DFT results

According to r²SCAN+rVV10, MoCd8As15 in P1 has an average volume per atom of 24.6 Å^3/atom.
At the PBEsol level, La2BN3 in C2/m shows an average volume per atom of 14.3 Å^3/atom.
At the r2SCAN level, Y3Ir4Pb2 in I4/mmm shows an average volume per atom of 21.4 Å^3/atom.
According to r2SCAN, Mn2Co2NiRhSn2 in R3m has an average volume per atom of 14.1 Å^3/atom.
According to r2SCAN, PdZr8As3Te9 in R-3m has an average volume per atom of 25.7 Å^3/atom.
According to r2SCAN, Ti4V2Ga2Ge4C3 in Cmc2_1 has an average volume per atom of 13.9 Å^3/atom.
According to r2SCAN, NbAs in P4/nmm has an average volume per atom of 17.5 Å^3/atom. Experiment gives NbAs (I41md) a volume of 17.39 Å³/atom (diffraction).
At the r²SCAN+rVV10 level, TlPb2BiTe4 in P4/mmm shows an average volume per atom of 33.6 Å^3/atom.
According to r2SCAN, Na2AgZn2TaO6 in C2/m has an average volume per atom of 11.5 Å^3/atom.
At the r²SCAN+rVV10 level, SrPb2Bi in Cmcm shows an average volume per atom of 32.8 Å^3/atom.
According to r²SCAN+rVV10, Li2CaBr4 in I4/mmm has an average volume per atom of 25.5 Å^3/atom.
At the r2SCAN level, spinel MgRh2O4 shows an average volume per atom of 11.1 Å^3/atom. Experimentally, it has a volume of 11.08 Å³/atom (diffraction).
According to r2SCAN, La2Ir2O in Fd-3m has an average volume per atom of 18.8 Å^3/atom.
According to r2SCAN, Sc5Pt26Te10 in I-4 has an average volume per atom of 20.6 Å^3/atom.
At the r2SCAN level, CuScHf2N4 in P6_3/mmc shows an average volume per atom of 12.5 Å^3/atom.
According to r2SCAN, 1T-ZrS2 has an average volume per atom of 24.0 Å^3/atom.